DFT results

1. monoclinic Pb2SnZnS4 [Pm, #6]: r²SCAN formation energy -0.59 eV per atom
2. cubic Ti3PbO [Pm-3m, #221]: r2SCAN+SOC density of states within about 0.2 eV of the Fermi level 0.665 states/eV per atom, largest spin moment on one atom 1.031 μB, largest orbital moment on one atom, in size 0.007 μB
3. Zn4O3S [I-42m], +0.8% uniaxial strain along [110]: B3LYP calculated band gap 2.63 eV
4. ferroelectric LiTaO3 [R3c], -1% uniaxial strain along [1-100]: r2SCAN0 calculated band gap 6.40 eV [experiment: unstrained LiTaO3 (R3c): band gap 4.5 eV (UV absorption edge)]
5. monoclinic Ba2CN2Cl2 [C2/m, #12], on the lattice of Eu2CN2Cl2: HSE calculated band gap 5.17 eV
6. Au5InF8 [R-3m]: SCAN (remark: doubtful: it includes the strain energy of another functional's geometry) formation energy -0.91 eV per atom
7. β-Mg2SiO4: r²SCAN median energy of the optical transitions 13.53 eV
8. IrCo2PdGa4 [C2/m], C2/m order: GGA-PBEsol volume 12.9 Å³ per atom